DFT results

At the Stillinger-Weber (force field) level, Cd3ZnS2TeSe (Pm) (1 + 1 superlattice) shows a bulk modulus K of 61 GPa.
At the PBE+D3(BJ) level, BaCaAl4Pb2Si2 (P3m1) (2 + 2 superlattice) shows a density of electronic states g(E) within roughly 0.4 eV on either side of the Fermi level of 0.276 states/eV per atom.
At the DFT (PBE) level, PbHfN2 (Ima2) (remark: doubtful) shows a harmonic mean of the directional hole effective masses of 1.227 mₑ.
According to DFT-LDA, NaLaTiSnO6 (No. 99) (periodic 1/1 multilayer) (remark: doubtful: it includes the strain energy of another functional's geometry) has a formation energy from the elements of -2.84 eV per atom.
At the MACE-MPA-0 (machine-learned potential) level, β-Mg3As2 (P-3m1) shows an atomic volume of 21.9 A^3/atom. In experiments on Mg3As2 (Pn-3m), the volume is 22.70 Å³/atom (diffraction).
At the PBE+D3(BJ) level, a sheet of PtSSe (two layers, parallel, S over Se) shows a lattice constant a of 3.620 Å, an average nearest-neighbor distance ⟨d_NN⟩ of 2.444 Å, a vertical height h between the lowest and highest atoms of 8.649 Å and a distance between the centres of the two layers of 6.071 Å.
According to DFT-LDA, a sheet of NiSO (two layers, turned 180°, O over Ni) has a calculated energy gap of 0.00 eV.
According to DFT (PBEsol), hafnium silicate (HfSiO4) (No. 109) has a ρ of 7.395 g cm⁻³, an average nearest-neighbor distance ⟨d_NN⟩ of 1.808 Å, a lattice constant a of 6.381 Å, a c-axis lattice parameter of 5.968 Å and an average distance from Hf to its 6 nearest neighbors of 2.050 Å. Measurements on HfSiO4 (hafnon, zircon type, I41/amd) find a density of 7 g/cm³.
At the PET-OMat-S (machine-learned potential) level, NiIr (No. 123) (periodic 1/1 multilayer) shows an atomic volume of 12.7 A^3/atom.
According to HSE06@PBE, a 2D sheet of WSSe has a calculated energy gap of 2.28 eV.
According to PBE+D3(BJ), a sheet of TiSe2 (two layers, turned 180°, Se over a deeper Se) has a vacuum work function of 5.30 eV.
At the r2SCAN meta-GGA level, SrPdPt (No. 74) (periodic 1/1 multilayer) shows a formation energy from the elements of -0.82 eV per atom.
At the PBEsol+U level, tetragonal rutile tin dioxide shows an atomic volume of 12.1 A^3/atom. Measurements on it find a volume of 11.91 Å³/atom (diffraction).
At the WC level, AgAuCuIn (Pmm2) (2 + 2 superlattice) shows a calculated energy gap of 0.00 eV.
At the DFT-LDA level, NbMoS4 (No. 187) (remark: doubtful: it includes the strain energy of another functional's geometry) shows a formation energy from the elements of -1.12 eV per atom.
According to MACE-MPA-0 (machine-learned potential), CsCaYTe3 (Cmcm) has an atomic volume of 41.6 A^3/atom.